First-principles data

- SnSc2Sb (#63): r²SCAN width of the hyperbolic range of photon energy 0.00 eV, chroma C* 3, lightness L* 72.3, redness a* 3, yellowness b* -1, least plasma energy over polarisations 2.05 eV
- (015) Au3Pd4 surface (#71): r²SCAN surface energy 1.37 J/m²
- (10-2) PtAgO2 surface (#10): r²SCAN work function 6.09 eV
- tetragonal double perovskite barium yttrium tantalate, temperature: 300, mass of: Ba, mass: 87.6: Boltzmann equation in r²SCAN, with Ba's mass set to 87.6 share of the lattice thermal conductivity that is tunnelling between modes at 300 K by the Boltzmann equation in r2SCAN, with one element's mass changed 20.33 %, share of the heat-carrying phonons' scattering that is by four-phonon collisions at 300 K by the Boltzmann equation in r2SCAN, with one element's mass changed 23.9 %, free path beyond which half of the heat is carried at 300 K by the Boltzmann equation in r2SCAN, with one element's mass changed 2.4 nm, lattice thermal conductivity along a at 300 K by the Boltzmann equation in r2SCAN, with one element's mass changed 2.36 W/(m K), lattice thermal conductivity along b at 300 K by the Boltzmann equation in r2SCAN, with one element's mass changed 2.36 W/(m K), lattice thermal conductivity along c at 300 K by the Boltzmann equation in r2SCAN, with one element's mass changed 2.46 W/(m K)
- ZnAlON (Pmc21): Boltzmann equation in the hybrid HSE06 share of the lattice thermal conductivity that is tunnelling between modes at 300 K by the Boltzmann equation in HSE06 0.62 %, ratio of the best direction's lattice thermal conductivity to the worst's at 300 K by the Boltzmann equation in HSE06 1.31, lattice thermal conductivity in its worst direction at 300 K by the Boltzmann equation in HSE06 22.86 W/(m K), mean width of the phonons, as a share of their frequency, at 300 K by the Boltzmann equation in HSE06 1.04 %, mean lattice thermal conductivity in HSE06 at 300 K 26.5 W/(m K)
- Pt8PdTc2 (#12): r²SCAN shear modulus 104 GPa, Young's modulus 277 GPa
- CuLaBaTe3 (#62): Boltzmann equation in r²SCAN+rVV10 share of the lattice thermal conductivity that is tunnelling between modes in r2SCAN with dispersion forces at 300 K 15.21 %, ratio of the best direction's lattice thermal conductivity to the worst's at 300 K by the Boltzmann equation in r2SCAN 2.32, lattice thermal conductivity in its worst direction at 300 K by the Boltzmann equation in r2SCAN 0.76 W/(m K), mean width of the phonons, as a share of their frequency, in r2SCAN with dispersion forces at 300 K 3.1 %, mean lattice thermal conductivity at 300 K by the Boltzmann equation in r2SCAN 1.16 W/(m K)
- Ti4FeZn (P4/mmm): r²SCAN formation energy -0.15 eV per atom
- double perovskite ScCa2SbO6: HSE theoretical band gap 5.85 eV
- MgBa3Si8 (#155): r²SCAN bulk modulus 57 GPa
- CaSr3O4 (#44): r²SCAN volume 19.3 Å³ per atom
- Bi4Te3S3 (#160): phonons at Γ and the response to a field (r²SCAN+rVV10) static permittivity, as AMSET was given it 64.7, polar phonon's effective energy 24 meV
- SnMnNa2S4 (#5): r²SCAN+rVV10 bulk modulus 25 GPa
- Y2LaTe4 (#63): r²SCAN+rVV10 volume 33.2 Å³ per atom
- WV2O8 (#8): r²SCAN volume 13.0 Å³ per atom
- Nb4C3 (C2/m), spin-orbit: if heavy: isotropic Eliashberg theory in r²SCAN superconducting temperature by isotropic Eliashberg theory 1.1 K [expt.: NbC0.75 (alloy, NaCl type, Fm-3m): superconducting temperature 1 K]
- TmCuAl (P-62m): r²SCAN width of the hyperbolic range of photon energy 0.00 eV, chroma C* 1, lightness L* 78, redness a* 0.00, yellowness b* 0.0, least plasma energy over polarisations 3.84 eV
- NbO (Pm-3m): r²SCAN formation energy -2.22 eV per atom [expt.: formation enthalpy -419.7 kJ/mol (298 K, Kubaschewski thermochemical tables)]
- (201) Y3Te2 surface (#62): r²SCAN surface energy 0.78 J/m²
- (101) PdNbSi surface (#62): r²SCAN surface energy 2.35 J/m²
- BiAsS3 (#14): HSE06+D3 theoretical least direct gap 2.06 eV, density 5.60 g/cm³, energy above competing phases 33 meV/atom
- scandium aluminate perovskite (#62): PBE0 formation energy -3.44 eV per atom
- SrSi6N8 (#44): r²SCAN electronic permittivity by r2SCAN 4.29
- NbPuO4 (#15): r²SCAN net magnetic moment 0.00 μB per atom